Computed values

crystal, symmetry, case, experiment, functional, result
CdZnTe2, P-4m2, -, -, Stillinger-Weber (force field), average volume per atom 31.1 Å^3/atom
B2Ir3La, P6/mmm, -, -, DFT-r2SCAN, phonon-limited electrical resistivity ρc at room temperature 46.05 μΩ·cm
antifluorite potassium selenide, -, external pressure of 3 GPa, -, DFT-PBEsol, Poisson's ratio (Voigt–Reuss–Hill average) 0.374; longitudinal wave speed cL in a polycrystal 3.898 km/s; transverse elastic wave velocity in the polycrystal 1.748 km/s; elastic Debye temperature θD 184.5 K
Mo2NbW, Fm-3m, -, -, DFT-r2SCAN, bulk resistivity at room temperature 5.1 μΩ·cm
In2Zn, Fm-3m, fixed AuIn2 cell, -, WC, density of states N(E) averaged over approximately EF ± 0.2 eV 0.352 states/eV per atom
hexagonal cadmium sulfide, -, -, "band gap = 2.5 eV (wurtzite, bulk)", DFT-PBE, calculated band gap Eg 1.09 eV
AuCu3-type In3Y, Pm-3m, -3% (001) biaxial strain, unstrained In3Y (Pm-3m): volume = 24.33 Å³/atom (diffraction), DFT-r2SCAN, average volume per atom 23.7 Å^3/atom
boron nitride (BN), P-6m2, -1.5% (0001) biaxial strain, -, rev-vdW-DF2, E_strained − E_unstrained 14.22 meV per atom; average of the two in-plane principal stresses (tension taken as positive) -17.48 GPa